First-principles data

monoclinic AuAl (P2<sub>1</sub>/m, No. 11) | RPBE | unit-cell edge length a: 6.4464 Å | lattice parameter b: 3.4502 Å | cell length c: 6.4727 Å
h-BN-like bulk Al<sub>0.67</sub>Sc<sub>0.33</sub>N (layers kept flat) with 6.25% of the cations replaced by Zn and 2.08% of the N atoms removed for charge compensation, stress-free, one quasi-random Al29Sc16Zn3N47 cell | r2SCAN+rVV10 (remark: not checked against measurements) | cell parameter a: 3.446 Å | cell length c: 4.285 Å
zinc blende AlN with Lu on 4.17% of the cation sites, stress-free, one quasi-random Al46Lu2N48 cell | r²SCAN (remark: not checked against measurements) | cell parameter a: 4.401 Å
perovskite-phase SrTiO<sub>3</sub> with Sc occupying 1 of the Ti sites and F occupying 1 of the O sites in 8 formula units, lowest arrangement found, stress-free, space group Cm, pseudocubic axes a ≤ b ≤ c | r2SCAN+rVV10 (remark: not checked against measurements) | lattice parameter along the a axis: 3.917 Å | lattice parameter b: 3.917 Å | unit-cell dimension c: 3.927 Å | unit-cell volume per formula unit (V/Z): 60.24 Å^3 | average cation–anion–cation bond angle between linked octahedra: 169.5 deg | largest departure of a unit-cell angle from 90°: 0.2 deg
Pca2₁ Hf<sub>0.5</sub>Zr<sub>0.5</sub>O<sub>2</sub> with 3.12% Zn on cation sites, compensated by vacancies on 1.56% of O sites, (001) film at -2% biaxial strain, one quasi-random Zr16Hf15ZnO63 cell | GGA-PBEsol (remark: not checked against measurements) | cell parameter a: 5.131 Å | lattice constant b: 4.932 Å | cell length c: 5.138 Å
Mg/Si co-doped zinc-blende AlN (12.5% Mg and 12.5% Si, as fractions of cation sites), stress-free, one quasi-random Al36Mg6Si6N48 cell | LDA (remark: not checked against measurements) | cell parameter a: 4.351 Å
anatase TiO<sub>2</sub> co-doped with 1 Al on Ti and 1 Cl on O sites per 16 formula units, lowest arrangement found, stress-free, space group P1, the ideal anatase cell's axes a ≤ b | r2SCAN+rVV10 (remark: not checked against measurements) | lattice parameter along the a axis: 3.757 Å | lattice parameter b: 3.826 Å | unit-cell dimension c: 9.517 Å | unit-cell volume per formula unit (V/Z): 34.20 Å^3 | largest departure of a unit-cell angle from 90°: 0.2 deg
rock salt Al0.75Sc0.25N with Zn on 18.8% of the cation sites and compensating vacancies on 6.25% of the N sites, stress-free, one quasi-random Al27Sc12Zn9N45 cell | r²SCAN (remark: not checked against measurements) | cell parameter a: 4.234 Å
wurtzite ZnO with Sc on 4.17% of the cation sites and compensating vacancies on 2.08% of the cation sites, stress-free, one quasi-random Zn45Sc2O48 cell | HSE06 | cell parameter a: 3.264 Å | cell length c: 5.208 Å
B-substituted wurtzite GaN (8.33% cation-site substitution), (0001) film at +2% biaxial strain, one quasi-random Ga44B4N48 cell | GGA-PBEsol (remark: not checked against measurements) | cell parameter a: 3.192 Å | cell length c: 5.053 Å
polar Pca2₁ ZrO<sub>2</sub> with cation-site fractions of 6.25% Ca and 6.25% W, stress-free, one quasi-random Zr28Ca2W2O64 cell | r²SCAN (remark: not checked against measurements) | cell parameter a: 5.290 Å | lattice constant b: 5.079 Å | cell length c: 5.107 Å
B-substituted wurtzite Al<sub>0.67</sub>Sc<sub>0.33</sub>N (8.33% cation-site substitution), (0001) film at +1% biaxial strain, one quasi-random Al28Sc16B4N48 cell | r²SCAN (remark: not checked against measurements) | cell parameter a: 3.280 Å | cell length c: 4.878 Å
Er-substituted GaN in the rocksalt structure (Er cation-site fraction 50%), stress-free, one quasi-random Ga24Er24N48 cell | r²SCAN (remark: not checked against measurements) | cell parameter a: 4.675 Å
AlN with 6.25% cation-site B doping in the layered-hexagonal (h-BN-type) phase, layers held planar, stress-free, one quasi-random Al45B3N48 cell | LDA (remark: not checked against measurements) | cell parameter a: 3.214 Å | cell length c: 4.195 Å
Pca2₁ Hf<sub>0.5</sub>Zr<sub>0.5</sub>O<sub>2</sub> with 6.25% La on cation sites, compensated by vacancies on 1.56% of O sites, (001) film at +2% biaxial strain, one quasi-random Hf15Zr15La2O63 cell | r2SCAN+rVV10 (remark: not checked against measurements) | cell parameter a: 5.387 Å | lattice constant b: 5.167 Å | cell length c: 5.050 Å
layered hexagonal (held flat) AlN with Lu on 33.3% of the cation sites, clamped to the wurtzite phase's (0001) plane at -3% biaxial strain, one quasi-random Al32Lu16N48 cell | r2SCAN+rVV10 (remark: not checked against measurements) | cell parameter a: 3.212 Å | cell length c: 5.102 Å
polar Pca2₁ Hf<sub>0.5</sub>Zr<sub>0.5</sub>O<sub>2</sub> with cation-site fractions of 12.5% Lu and 12.5% Ta, stress-free, one quasi-random Hf12Zr12Lu4Ta4O64 cell | GGA-PBEsol (remark: not checked against measurements) | cell parameter a: 5.244 Å | lattice constant b: 5.037 Å | cell length c: 5.063 Å
L12 TaIr<sub>3</sub> | GGA-PBEsol | unit-cell edge length a: 3.883 Å [observed: a = 3.886 Å (diffraction)]
B3-type Al<sub>0.75</sub>Sc<sub>0.25</sub>N with B at 8.33% cation-site occupancy, stress-free, one quasi-random Al32Sc12B4N48 cell | r2SCAN+rVV10 (remark: not checked against measurements) | cell parameter a: 4.449 Å
Pca2₁ Hf<sub>0.5</sub>Zr<sub>0.5</sub>O<sub>2</sub> with 12.5% Y on cation sites, compensated by vacancies on 3.12% of O sites, (111) film at -2% biaxial strain, one quasi-random Hf14Zr14Y4O62 cell | LDA (remark: not checked against measurements) | cell parameter a: 5.150 Å | lattice constant b: 5.011 Å | cell length c: 5.065 Å
perovskite-phase SrTiO<sub>3</sub> with Al occupying 1 of the Ti sites and F occupying 1 of the O sites in 8 formula units, lowest arrangement found, stress-free, space group P1, pseudocubic axes a ≤ b ≤ c | LDA (remark: not checked against measurements) | lattice parameter along the a axis: 3.829 Å | lattice parameter b: 3.847 Å | unit-cell dimension c: 3.858 Å | unit-cell volume per formula unit (V/Z): 56.81 Å^3 | average cation–anion–cation bond angle between linked octahedra: 171.2 deg | largest departure of a unit-cell angle from 90°: 0.1 deg
Na/Ga co-substituted wurtzite ZnO with cation-site fractions of 4.17% Na and 4.17% Ga, stress-free, one quasi-random Zn44Na2Ga2O48 cell | HSE06 (remark: not checked against measurements) | cell parameter a: 3.259 Å | cell length c: 5.231 Å
hexagonal ZrCo<sub>3</sub>B<sub>2</sub> (P6/mmm, No. 191) | r²SCAN (remark: the lattice has imaginary phonons at 295 K in one or more functionals) | unit-cell edge length a: 4.8281 Å | cell length c: 3.0142 Å [observed: a = 4.863, c = 3.043 Å (diffraction)]
Y-substituted wurtzite GaN (8.33% cation-site substitution), (0001) film at -2% biaxial strain, one quasi-random Ga44Y4N48 cell | r2SCAN+rVV10 (remark: not checked against measurements) | cell parameter a: 3.167 Å | cell length c: 5.280 Å